Calculated properties

We ran PBEsol on BaSrTi2O6 (Cm) and found that its a-axis length is 5.592 Å, its cell length b is 5.584 Å, its lattice parameter c is 7.893 Å, its density ρ is 5.615 g/cm3, its mean nearest-neighbour distance is 2.058 Å and its lattice angle β of the conventional cell is 90.13 deg.
When AlInAsSb (No. 6) is calculated with r2SCAN, the a-axis length is 7.506 Å, the cell length b is 4.329 Å, the lattice parameter c is 7.519 Å, the density ρ is 4.882 g/cm3, the mean nearest-neighbour distance is 2.580 Å and the lattice angle β of the conventional cell is 109.5 deg.
We ran PBE+D3(BJ) on ReMoSe<sub>4</sub> (No. 187) and found that its a-axis length is 3.265 Å, its lattice parameter c is 12.63 Å, its density ρ is 8.518 g/cm3 and its mean nearest-neighbour distance is 2.527 Å.
We ran PBE+U on Cd<sub>9</sub>Ni<sub>2</sub>Eu (No. 191) and found that its a-axis length is 8.956 Å and its lattice parameter c is 3.852 Å.
We ran PBE on In<sub>2</sub>GaBP<sub>4</sub> (No. 6) and found that its a-axis length is 6.472 Å, its cell length b is 3.861 Å, its lattice parameter c is 6.717 Å, its density ρ is 4.295 g/cm3, its mean nearest-neighbour distance is 2.239 Å and its lattice angle β of the conventional cell is 90.11 deg.
We ran PBE on Zr<sub>3</sub>HfO<sub>8</sub> (No. 115) and found that its a-axis length is 3.610 Å, its lattice parameter c is 10.51 Å, its density ρ is 7.034 g/cm3, its mean nearest-neighbour distance is 2.074 Å, its d<sub>min</sub>(Zr–first shell) is 2.073 Å and its maximum first-shell Zr–neighbour separation r<sub>max</sub> is 2.075 Å.
We ran PBE on Mn<sub>3</sub>MoO<sub>8</sub> (No. 10) (under biaxial strain of -1% in the (001) plane) and found that its a-axis length is 4.503 Å, its cell length b is 2.841 Å, its lattice parameter c is 9.207 Å, its density ρ is 5.481 g/cm3, its mean nearest-neighbour distance is 1.901 Å and its d<sub>min</sub>(Mn–first shell) is 1.864 Å.
When TiZr<sub>2</sub>GeO<sub>8</sub> (No. 8) is calculated with r2SCAN, the a-axis length is 11.74 Å, the cell length b is 3.876 Å, the lattice parameter c is 7.399 Å, the density ρ is 4.550 g/cm3, the mean nearest-neighbour distance is 1.888 Å and the lattice angle β of the conventional cell is 110.9 deg.
When RuScLa<sub>2</sub>O<sub>6</sub> (No. 123) (at 6 GPa) is calculated with PBEsol, the a-axis length is 3.928 Å, the lattice parameter c is 7.884 Å, the density ρ is 7.097 g/cm3, the mean nearest-neighbour distance is 2.119 Å, the d<sub>min</sub>(Ru–first shell) is 1.947 Å and the maximum first-shell Ru–neighbour separation r<sub>max</sub> is 1.964 Å.
We ran rev-vdW-DF2 on CrSBr (chromium sulfur bromide) (No. 59) (at 2 GPa) and found that its a-axis length is 3.499 Å, its cell length b is 4.688 Å, its lattice parameter c is 7.553 Å, its density ρ is 4.395 g/cm3, its mean nearest-neighbour distance is 2.410 Å and its d<sub>min</sub>(Cr–first shell) is 2.371 Å. Experimentally, CrSBr (Pmmn) at ambient pressure has a density of 4.148 g/cm³ (single crystal, 100 K, single-crystal XRD). Experimentally, CrSBr (orthorhombic layered, Pmmn) has a = 3.511, b = 4.746, c = 7.916 Å (10 K, quoted from earlier measurement, on the paper's own axes).
When Al<sub>3</sub>Mn<sub>2</sub>Si<sub>2</sub> (No. 62) is calculated with PBE, the a-axis length is 7.640 Å, the cell length b is 4.145 Å and the lattice parameter c is 11.91 Å.
We ran PBE on Li2TaSbO6 (R3) (at 9 GPa) and found that its a-axis length is 5.073 Å, its lattice parameter c is 13.62 Å, its density ρ is 6.769 g/cm3 and its mean nearest-neighbour distance is 1.941 Å.
When SnMoS4 (Cm) (+0.8% uniaxial strain along [010]) is calculated with PBE+D3(BJ), the a-axis length is 11.38 Å, the cell length b is 3.382 Å, the lattice parameter c is 6.239 Å, the density ρ is 4.823 g/cm3, the mean nearest-neighbour distance is 2.440 Å and the d<sub>min</sub>(Mo–first shell) is 2.370 Å.
We ran r2SCAN on Sr2CaHf3O9 (P4/mmm) (at 4.5 GPa) and found that its a-axis length is 4.061 Å, its lattice parameter c is 12.18 Å, its density ρ is 7.394 g/cm3, its mean nearest-neighbour distance is 2.194 Å and its mean Hf-site bond distance (CN = 6) is 2.031 Å.
When Ni3TeP3Cl3 (R3) (+1.6% uniaxial strain along [0001]) is calculated with PBE+D3(BJ), the a-axis length is 5.797 Å, the lattice parameter c is 20.41 Å, the density ρ is 4.218 g/cm3, the mean nearest-neighbour distance is 2.256 Å, the d<sub>min</sub>(Ni–first shell) is 2.123 Å and the maximum first-shell Ni–neighbour separation r<sub>max</sub> is 2.411 Å.
We ran PBEsol on Fe<sub>2</sub>Ta (No. 227) and found that its a-axis length is 6.702 Å, its density ρ is 12.91 g/cm3 and its mean nearest-neighbour distance is 2.506 Å.
When Zr<sub>2</sub>PbSrO<sub>6</sub> (No. 25) is calculated with PBE, the a-axis length is 4.158 Å, the cell length b is 8.349 Å, the lattice parameter c is 4.272 Å, the density ρ is 6.420 g/cm3 and the mean nearest-neighbour distance is 2.162 Å.
We ran PBE+D3(BJ) on PtHfSe<sub>4</sub> (No. 10) and found that its a-axis length is 5.882 Å, its cell length b is 3.743 Å, its lattice parameter c is 6.110 Å, its density ρ is 8.519 g/cm3, its mean nearest-neighbour distance is 2.575 Å and its lattice angle β of the conventional cell is 92.25 deg.
When BiSrNO<sub>2</sub> (No. 140) is calculated with PBEsol, the a-axis length is 5.911 Å, the lattice parameter c is 8.454 Å, the density ρ is 7.704 g/cm3 and the mean nearest-neighbour distance is 2.232 Å.
We ran PBE on Mn<sub>2</sub>LiTe<sub>4</sub> (No. 227) (in the ferromagnetic phase) and found that its a-axis length is 11.48 Å, its density ρ is 5.513 g/cm3 and its mean nearest-neighbour distance is 2.709 Å.
We ran PBE on BaFeCoAs2 (I-4m2) (+2% biaxial strain in the (001) plane) and found that its a-axis length is 4.000 Å, its lattice parameter c is 12.64 Å, its density ρ is 6.602 g/cm3, its mean nearest-neighbour distance is 2.558 Å, its d<sub>min</sub>(Fe–first shell) is 2.340 Å and its maximum first-shell Fe–neighbour separation r<sub>max</sub> is 2.340 Å.
When HfCs<sub>2</sub>S<sub>3</sub> (No. 11) (under uniaxial strain of -1.5% in the [001] direction) is calculated with PBEsol, the a-axis length is 8.301 Å, the cell length b is 3.866 Å, the lattice parameter c is 10.65 Å, the density ρ is 5.289 g/cm3, the mean nearest-neighbour distance is 2.754 Å and the d<sub>min</sub>(Hf–first shell) is 2.386 Å.
We ran r2SCAN on α-Pd<sub>3</sub>Nb and found that its a-axis length is 3.905 Å, its lattice parameter c is 8.028 Å, its density ρ is 11.18 g/cm3, its mean nearest-neighbour distance is 2.761 Å, its d<sub>min</sub>(Pd–first shell) is 2.761 Å and its maximum first-shell Pd–neighbour separation r<sub>max</sub> is 2.800 Å. In experiments on Pd3Nb (I4/mmm), a = 3.87, c = 7.96 Å (diffraction).
When GaIn<sub>2</sub>P<sub>2</sub>As (No. 156) is calculated with PBEsol, the a-axis length is 4.092 Å, the lattice parameter c is 20.26 Å, the density ρ is 4.930 g/cm3 and the mean nearest-neighbour distance is 2.482 Å.